Crystal	Symmetry	Functional	Result	observed
B2 HfRu	Pm-3m	PBEsol	mass density 14.11 g/cm³; average nearest-neighbour interatomic distance 2.775 angstrom; a 3.204 angstrom; mean bond length between the Hf site and its 8 nearest neighbours 2.775 angstrom	a = 3.225 Å (diffraction)
tetragonal ordered In0.5Ga0.5N	P-4m2	PBEsol	mass density 6.627 g/cm³; average nearest-neighbour interatomic distance 2.014 angstrom; a 3.337 angstrom; c-axis lattice parameter 4.784 angstrom; mean bond length between the N site and its 4 nearest neighbours 2.056 angstrom	-
cubic BaZn	Pm-3m	PBEsol	mass density 5.298 g/cm³; average nearest-neighbour interatomic distance 3.456 angstrom; a 3.990 angstrom; mean bond length between the Zn site and its 8 nearest neighbours 3.456 angstrom	a = 4.09 Å (CsCl type)
cubic ScAu2Al	Fm-3m	PBEsol	mass density 11.23 g/cm³; average nearest-neighbour interatomic distance 2.818 angstrom; a 6.508 angstrom; mean bond length between the Au site and its 8 nearest neighbours 2.818 angstrom	a = 6.53 Å